1. Ge3Nb4Sc4Sn in I4mm, No. 107: DFT (PBEsol) mean atomic volume 19 Å3/atom
2. NiPt2Ti in I4/mmm, No. 139: TPSS mean atomic volume 14 Å3/atom
3. HgMgTe2 in P-4m2, No. 115: DFT-LDA mean atomic volume 33 Å3/atom
4. IrIn6 in P4/mmm, -1% biaxial strain in the (001) plane: r2SCAN meta-GGA mean atomic volume 24 Å3/atom
5. Rb2CaMgF6 in Fm-3m: DFT (PBEsol) mean atomic volume 15 Å3/atom
6. AuHf4Ir in P4/mmm, No. 123, +1% uniaxial strain parallel to [001]: PET-OMat-S (machine-learned potential) mean atomic volume 20 Å3/atom
7. MgPb3S2Se2 in R3m, No. 160: DFT (PBEsol) mean atomic volume 25 Å3/atom
8. CrGa in Cmcm, No. 63: DFT (PBEsol) mean atomic volume 13 Å3/atom; vs measured: CrGa (R-3m): volume 13.78 Å³/atom (diffraction)
9. AgO3Se in P2_1/m, No. 11, (001) in-plane biaxial strain of +4.5%: DFT (PBEsol) mean atomic volume 13 Å3/atom
10. GaSc3Zn2 in P-3m1, No. 164, (0001) in-plane biaxial strain of +1.6%: HSE06 hybrid DFT mean atomic volume 19 Å3/atom
11. Hf4PtS6Se4 in P3m1, No. 156: PET-MAD-S 1.6+D3(BJ) (machine-learned potential) mean atomic volume 23 Å3/atom
12. Ti4WZn3 in P4/mmm, No. 123: DFT (PBEsol) mean atomic volume 15 Å3/atom
13. Sr2ScSbO6 in I4/m, -0.8% biaxial strain in the (110) plane: r2SCAN+rVV10 mean atomic volume 13 Å3/atom
14. Ti2Ta4N3 in Cm: PET-OMAD-S (machine-learned potential) mean atomic volume 13 Å3/atom
15. Cd3MgSSe3 in R3m, No. 160: MACE-MPA-0 (machine-learned potential) mean atomic volume 28 Å3/atom
16. CoMn3Ni4 in P4/mmm, No. 123, +1.6% uniaxial strain parallel to [110]: MEAM (force field) (remark: not the ground state) mean atomic volume 12 Å3/atom